DFT results

When Rb2NiCl6 [P63mc, #186] is calculated with r²SCAN, the high-frequency dielectric constant ε∞ (r2SCAN) is 4.48.
We ran r²SCAN on Tl4HgSeS2 [Ibam, #72] and found that its high-frequency dielectric constant ε∞ (r2SCAN) is 12.26.
We ran r²SCAN on Sr3Mg2Cu2P4 [P-3m1, #164] and found that its high-frequency dielectric constant ε∞ (r2SCAN) is 8.81.
When NaAuCO3 [P63/mcm, #193] is calculated with r²SCAN, the high-frequency dielectric constant ε∞ (r2SCAN) is 2.70.
When Cs2PdI2Cl4 [I4/mmm, #139] is calculated with r²SCAN, the high-frequency dielectric constant ε∞ (r2SCAN) is 7.63.
When AlP3O9 (aluminum metaphosphate) [P-6c2, #188] is calculated with r²SCAN, the high-frequency dielectric constant ε∞ (r2SCAN) is 2.31.
We ran r²SCAN on KClO4·H2O [P1, #1] and found that its high-frequency dielectric constant ε∞ (r2SCAN) is 2.21.
We ran r²SCAN on corundum-type Mg4Ta2O9 [P-3c1] and found that its high-frequency dielectric constant ε∞ (r2SCAN) is 3.59.
When K2(ClO2)(ClO4) [P21/m, #11] is calculated with r²SCAN, the high-frequency dielectric constant ε∞ (r2SCAN) is 2.22.
When Bi2S11 [Pmn21] is calculated with r²SCAN, the high-frequency dielectric constant ε∞ (r2SCAN) is 5.05.
We ran r²SCAN on Mg2P2O7·2H2O [Imm2, #44] and found that its high-frequency dielectric constant ε∞ (r2SCAN) is 2.39.
We ran r²SCAN on K2NaCu3P2 [R3m] and found that its high-frequency dielectric constant ε∞ (r2SCAN) is 8.04.
When H-LaBO3 [P21/m] is calculated with r²SCAN, the high-frequency dielectric constant ε∞ (r2SCAN) is 3.48.
We ran r²SCAN on RbAlW2O8 (rubidium aluminum tungstate) [P-1, #2] and found that its high-frequency dielectric constant ε∞ (r2SCAN) is 3.16.
When TlSr2TaO6 [I4/m, #87] is calculated with r²SCAN, the high-frequency dielectric constant ε∞ (r2SCAN) is 4.62.
We ran r²SCAN on CuAu3S2 [C2/m, #12] and found that its high-frequency dielectric constant ε∞ (r2SCAN) is 11.16.
When Si3O4Br2Cl2 [I-4, #82] is calculated with r²SCAN, the high-frequency dielectric constant ε∞ (r2SCAN) is 2.12.
When aluminum orthophosphate tridymite [P63mc, #186] is calculated with r²SCAN, the high-frequency dielectric constant ε∞ (r2SCAN) is 1.95. In the lab, AlPO4 (P3221) shows an electronic permittivity of 2.32 (in the basal plane, optical value quoted from Weber's handbook).
When chalcopyrite copper aluminum telluride is calculated with r²SCAN, the high-frequency dielectric constant ε∞ (r2SCAN) is 8.50.
We ran r²SCAN on Li3AgTe4F20 [I-4, #82] and found that its high-frequency dielectric constant ε∞ (r2SCAN) is 2.39.
We ran r²SCAN on LiCu3HfS4 [P-43m, #215] and found that its high-frequency dielectric constant ε∞ (r2SCAN) is 5.77.
We ran r²SCAN on TlNbO3 [Ima2] and found that its high-frequency dielectric constant ε∞ (r2SCAN) is 6.43.
We ran r²SCAN on Na2SnP4O12 [P4/n] and found that its high-frequency dielectric constant ε∞ (r2SCAN) is 2.86.
When Cu3ScS3 [R-3, #148] is calculated with r²SCAN, the high-frequency dielectric constant ε∞ (r2SCAN) is 10.55.